The reaction O-H* + MoF6 → O-MoF5* + HF (with that O pulled off the surface in the product's settled form) on amorphous TiO2 with 4.1 OH per nm² (1.46 nm² cell, gas at 10 Pa) was studied in transition-state theory on optB88-vdW//r²SCAN+rVV10 (remark: r2SCAN+rVV10 missed its lab check on sticking probabilities; a higher saddle may lie on the way; an unconfirmed saddle; one patch of a glass that a learned potential made; with estimated vibrations), where its Arrhenius activation energy of the reaction from the adsorbed state (250 °C) equals 0.53 eV, its log10 of the rate constant of the reaction from the adsorbed state in s⁻¹ (250 °C) equals 9.0, its log10 of the reverse rate constant in s⁻¹ (250 °C) equals 11.2 and its log10 of the reaction probability per collision (250 °C) equals -3.0.
The rhodium interstitial in silicon (Si) (net spin 2 μB at charge +1 and 1 μB at charge 0) was studied in HSE06 hybrid DFT, where its mass-weighted displacement ΔQ between the charge states (+1/0) equals 1.67 amu^½ Å and its largest displacement of an atom between the charge states (+1/0) equals 0.14 Å.
a ferroelectric Pca2_1 Hf0.5Zr0.5O2(001) film sandwiched between W(110) electrodes under short-circuit conditions (8 cation planes thick, ordered alloy, bcc W strained to fit the film, abrupt single-domain model, polarization counted from cubic fluorite, with 1/6 O removed for each outermost cation at its top interface, polarized toward the top interface) was studied in RPBE on r²SCAN+rVV10 geometries (remark: the same calculation in HSE06 missed its lab check), where its electron barrier (interface that the polarization points away from) equals 1.43 eV, its electron barrier (interface that the polarization points toward) equals 1.56 eV, its hole barrier (interface that the polarization points away from) equals 2.74 eV and its hole barrier (interface that the polarization points toward) equals 2.61 eV.
SrTiO3 in the perovskite structure with 1 H_i and 1 Ti-site Ga per 4 f.u. (lowest arrangement found, stress-free, space group Pm, pseudocubic axes a ≤ b ≤ c, single domain at 0 K and fixed strain) was studied in DFT-LDA (remark: the same calculation in r2SCAN+rVV10 missed its lab check; functionals disagree over twofold along one direction; the cell is polar, so this may be a frozen ferroelectric's response; omits the quantum motion that keeps real SrTiO3 non-polar), where its lowest principal static permittivity equals 53.8, its middle principal static permittivity equals 94.2 and its highest principal static permittivity equals 110.
Within HSE06 hybrid DFT, a silicon-on-nitrogen antisite complexed with the oxygen interstitial in beta-silicon nitride (charge 0, spin 1/2, on the N site with 3 Si at a mean 1.74 Å, about C1 symmetry, nucleus: Si with 4 N at 1.72 to 1.82 Å, 3.0 Å from the atom with the most spin) (remark: this charge is never the stable one; the isotropic part lacks core polarization) is found to have an isotropic ²⁹Si hyperfine coupling a of -19.3 MHz and an axial ²⁹Si hyperfine coupling b (A∥ = a + 2b) of -0.66 MHz.
Within RPBE, Co in Fm-3m is found to have a volume of 11.2 Å³/atom. When Co (Fm-3m) is measured, the volume is 11.13 Å³/atom (291 K, diffraction).
Within transition-state theory on optB88-vdW//r²SCAN+rVV10 (no better than guessing on published processes), the initial uptake of (diisopropylamino)silane with no inhibitor on Mo(110) (clean) vs. a-SiO2 (4.1 OH nm⁻²) (precursor at 10 Pa) (remark: r2SCAN+rVV10 missed its lab check on sticking probabilities; first steps on ideal surfaces, not a film's selectivity; one patch of a glass that a learned potential made; the reference surface relaxed to a lower form; the slab has a lower form; this approach missed its lab check on selectivity; uptake on Mo(110) may be too high) is found to have a log10 of the uptake rate on Mo(110) over that on SiO2 (150 °C) of 0.0, a log10 of the uptake rate on Mo(110) over that on SiO2 (250 °C) of 0.0 and a log10 of the uptake rate on Mo(110) over that on SiO2 (350 °C) of 0.1.
Within transition-state theory with Eckart tunneling on CCSD(T)//ωB97X-D3(BJ), the gas-phase oxidative addition Ir(EtCp) + H2O → IrH(EtCp)(OH) (remark: the same calculation in ωB97M-V missed its lab check on rates; needs a change of spin, so may be far slower; overstated, as the saddle lies below the reactants; may be far slower at low pressure; strong spin-orbit coupling is left out; its basis overbinds saddles with such heavy atoms, so the barrier is probably too low) is found to have a log10 of the rate constant in cm³ molecule⁻¹ s⁻¹ (100 °C, singlet path, high-pressure limit) of -9.3, a log10 of the rate constant in cm³ molecule⁻¹ s⁻¹ (200 °C, singlet path, high-pressure limit) of -9.2, a log10 of the rate constant in cm³ molecule⁻¹ s⁻¹ (300 °C, singlet path, high-pressure limit) of -9.2 and a log10 of the rate constant in cm³ molecule⁻¹ s⁻¹ (400 °C, singlet path, high-pressure limit) of -9.3.
MoO2Br2(g) + 5 SiH4(g) → MoSi2(s) + SiBr2(g) + 2 SiO(g) + 10 H2(g) was studied in optB88-vdW//rev-vdW-DF2 (remark: this method missed its lab check, putting depositions too far uphill), where its electronic reaction energy equals 1.78 eV, its reaction free energy with each gas at 1 bar (200 °C) equals -2.47 eV, its reaction free energy with each gas at 1 bar (300 °C) equals -3.28 eV and its reaction free energy with each gas at 1 bar (400 °C) equals -4.10 eV.
the removal of one sulfur atom from an isolated CrS2 molecule to leave CrS was studied in B2GP-PLYP-D3(BJ)//ωB97X-D3(BJ) (remark: not checked against measurements; an electronic state is unsure), where its bond dissociation energy at 0 K equals 2.71 eV.
Within harmonic transition-state theory on r²SCAN+rVV10//rev-vdW-DF2, scission of surface-bound CH3C(C)CC(CH)CH3 into surface-bound CH3C(C)CCCH3 and CH on Ru(10-11) (remark: the same calculation in rev-vdW-DF2 missed its lab check on barriers) is found to have a log10 of the forward rate constant in s⁻¹ (200 °C) of 6.7, a log10 of the forward rate constant in s⁻¹ (300 °C) of 7.8, a log10 of the forward rate constant in s⁻¹ (400 °C) of 8.6 and a log10 of the backward rate constant in s⁻¹ (300 °C, per site at unit coverages) of -0.8.
the reaction Pt(MeCp)(CH3)3* + H* → Pt(MeCp)(CH3)2* + CH4* on Si-terminated PtSi(011) (axes b < a < c) was studied in rev-vdW-DF2 (remark: this method missed its lab check), where its activation barrier from the separately adsorbed reactants equals 1.07 eV.
A Hf atom (in C6H18HfN3; bonded to 3 N, and to 2 O of the surface) of the adsorbed product of the step Hf(NMe2)4 → Hf(NMe2)3* + NMe2* on bare hexagonal La2O3(0001) surface (coverage 0.83 per nm²) was studied in HSE06 ΔSCF on r²SCAN+rVV10 geometries (remark: not checked against measurements; the product may have lower forms; a little less sure, as it converged slowly; less sure for a transition metal in a compound), where its core-level Hf 4f7/2 binding-energy shift (relative to Hf bonded to 4 N in gaseous Hf(NMe2)4) equals -1.01 eV.
Within ωB97M(2)//PBE0-D3(BJ), the gas-phase reaction Sb(SiMe3)3 + HF → Sb(SiMe3)2F + SiHMe3 (remark: not checked against measurements; the barrier from the reactants' complex may be much higher) is found to have an activation enthalpy at 298 K (one step, from separated reactants) of 197.7 kJ/mol.
Within optB88-vdW//rev-vdW-DF2, SiBrN(CH3)2(a) → N(CH3)2(a) + SiBr(a) at the Si-terminated TaSi2(10-12) surface (remark: the same calculation in rev-vdW-DF2 missed its lab check) is found to have an activation barrier from the adsorbed reactant of 0.42 eV.
The reaction O-H* + Ru(tmm)(CO)3 → O-Ru(CO)3(tmm·H)* (Ru(tmm)(CO)3 = tricarbonyl(trimethylenemethane)ruthenium) at a full inhibitor layer of butanethiol (bound by BuSH + OH* → C4H9S* + H2O; 3.0 per nm²) on hydroxylated m-ZrO2(-111) slab carrying 4.5 bridging OH per nm² (1.33 nm² cell) was studied in r²SCAN+rVV10, where its reacting H-C distance at the transition state equals 1.28 Å, its reacting Ru-O distance at the transition state equals 3.15 Å, its reacting O-H distance at the transition state equals 1.59 Å and its reacting Ru-C distance at the transition state equals 2.35 Å.